tetragonal Mo2RhNi intermetallic (I4/mmm, #139), (100) slab, 5.6 Å film / r²SCAN / mean density of states in a window of roughly ±0.2 eV centred on E_F 1.092 states/eV per atom
orthorhombic Sc6Ag5Sn intermetallic (Immm, #71), (001) slab, 21.7 Å film / rev-vdW-DF2 / WF 3.80 eV
rhombohedral NbCoNi3Ag intermetallic (R3m, #160) / LDA / polycrystalline longitudinal sound velocity 6.253 km/s / aggregate shear-wave velocity V_S 3.333 km/s / Debye characteristic temperature from elastic data 486.1 K
monoclinic ScVO4 (scandium vanadium oxide) (C2/c, #15), indium-on-vanadium substitution, 1 in 4 / HSE06 / calculated largest gap near E_F 2.347 eV / calculated E_gap (HOMO-LUMO) 2.347 eV / total magnetic moment per cell 2 Bohr magnetons / maximum site-projected spin moment 0.728 Bohr magnetons; vs observed: undoped ScVO4 (I41/amd): optical gap = 3.49 eV (77 K, lowest band of the luminescence excitation spectrum)
tetragonal TaRu3Ni3Al5 intermetallic (P4mm, #99) / PBEsol / mean density of states in a window of roughly ±0.4 eV centred on E_F 0.532 states/eV per atom
Y3Ir2NiAl3 (P31m), neutral Ir vacancy, 27-atom cell, from the pure elements / MS-B86bl (remark: doubtful: it includes the strain energy of another functional's geometry) / formation energy 1.72 eV
trirutile Ta2VO6, bismuth-on-tantalum substitution, 1 in 8 / PBEsol (remark: not the ground state) / total magnetic moment per cell 10 Bohr magnetons / maximum site-projected spin moment 1.730 Bohr magnetons
tetragonal Sc5RuAl4 intermetallic (P4/mmm, #123), (110) slab, 7.0 Å film / optPBE-vdW / mean density of states in a window of roughly ±0.2 eV centred on E_F 0.936 states/eV per atom